Formula	Space group	System	Theory	Remark	Result	experiment
ordered Mg0.5Hg0.5Te	Amm2, #38	-	HSE06	-	crystal density 5.773 g/cm³; average nearest-neighbor distance ⟨dNN⟩ 2.809 Å; length of lattice vector a 9.208 Å; unit-cell edge length b 9.209 Å; c-axis length 13.03 Å	-
CuF6Rb2Tl	Fm-3m, #225	-	MACE-MPA-0 (machine-learned potential)	-	volume per atom 18 Å^3/atom	-
Pd8Ta	I4/mmm, #139	-	r2SCAN	-	ΔEf -0.3 eV/atom	-
Cr7Ru	I4/mmm, #139	-	MACE-MPA-0 (machine-learned potential)	-	ΔEf 0.1 eV/atom	-
Mg3O6Sn2Zn	P4mm, #99	at 4.5 GPa	r2SCAN	-	directional harmonic mean hole mass ⟨1/mh*⟩⁻¹ 1.729 mₑ	-
LaN2OTa	Fmmm, #69	started as C2/m	AM05	-	volume per atom 13 Å^3/atom	-
MoPd5	P-62m	-	PBEsol	-	softest optical mode frequency at q = 0 (negative if unstable) 111.5 1/cm	-
CrP2Se6	R3, #146	-3% biaxial strain in the (0001) plane	r2SCAN+rVV10	-	volume per atom 23 Å^3/atom	-
CCr4P3	C2, #5	at 4 GPa	r2SCAN	-	length of lattice vector a 8.100 Å; unit-cell edge length b 7.693 Å; c-axis length 5.838 Å; crystal density 6.109 g/cm³; average nearest-neighbor distance ⟨dNN⟩ 2.122 Å; d_min(Cr–first shell) 1.997 Å	-
Ba2CoO6Se	Fm-3m, #225	-	PBEsol	-	net magnetic moment μ 0.3 μB/atom	-
BrRhSe	P3m1, #156	-	r2SCAN+rVV10	-	volume per atom 22 Å^3/atom	-
C4NbV5	P4/m, #83	-	PBEsol	-	volume per atom 10 Å^3/atom	-
Pb4SSe2Te	Cmme, #67	-	PET-MAD-S 1.6 (machine-learned potential)	-	volume per atom 30 Å^3/atom	-
Br4I2K2Nb	I4/mmm, #139	-	r2SCAN	-	calculated energy gap 0.0 eV	-
H6MgMn	P312, #149	-	PBEsol	not the ground state	crystal density 2.200 g/cm³; average nearest-neighbor distance ⟨dNN⟩ 1.672 Å; length of lattice vector a 4.228 Å; c-axis length 4.158 Å; H-site bond length averaged over the 2 nearest neighbours 1.810 Å	-
Al4Ru5Ti	P4/mmm, #123	at 10 GPa	HSE06	-	DOS near EF (about ±0.2 eV) 0.416 states/eV per atom	-
Ag2MgSSiTe3	P1, #1	-	PET-OMat-S (machine-learned potential)	-	ΔEf -0.4 eV/atom	-
MgSnF6	P312	-	PBEsol+D3(BJ)	-	Voigt–Reuss–Hill shear modulus 33.41 GPa; aggregate Young's modulus Y (VRH) 84.47 GPa; elastic constant C11 83.96 GPa; elastic constant C12 36.51 GPa; elastic constant C13 47.73 GPa	-
B6NP5	Pmm2, #25	+3% biaxial strain in the (001) plane	GFN1-xTB (tight binding)	-	electron band mass 0.99 mₑ	-
AgAuLa2O4	P-1, #2	-1% uniaxial strain along [010]	HSE06	-	calculated smallest valence-to-conduction band gap at the same k-point 2.980 eV; total energy per atom referenced to zero strain 0.549 meV per atom; uniaxial stress σ (positive in tension) -0.850 GPa	-
BiTe	P4/mmm, #123	-	r2SCAN	-	volume per atom 34 Å^3/atom	BiTe (P-3m1): volume = 33.89 Å³/atom (diffraction)
Cd2Hg2S2Se3Zn	Cm, #8	-1% biaxial strain in the (100) plane	AM05	-	calculated smallest valence-to-conduction band gap at the same k-point 0.215 eV	-
BaIn2O4	R-3m, #166	on the lattice of BaBi2O4	r2SCAN+D4	-	electron band mass 0.36 mₑ	-
FeLa2MgS6	R-3, #148	-	PBEsol	-	ΔEf -1.4 eV/atom	-